First-principles data

MgZn4SSe4 (R3m), (11-20) surface, 4.0 Å film by HSE06 => valence band maximum below the vacuum level 6.52 eV
2H-tungsten disulfide (#194), 2D sheet, number of layers: 3 by HSE06 => valence band maximum below the vacuum level 5.63 eV [lab value: WS2 (R3m): ionisation energy = 5.74 eV (film, 1 layer)]
1T-tin disulfide, 2D sheet, number of layers: 3 by HSE06 => valence band maximum below the vacuum level 7.25 eV [lab value: SnS2 (P-3m1): ionisation energy = 6.44 eV (single crystal, 300 K, slight surface contamination, possible band bending, XPS)]
BP, (110) film, about 10 Å thick by r2SCAN => valence band maximum below the vacuum level 5.79 eV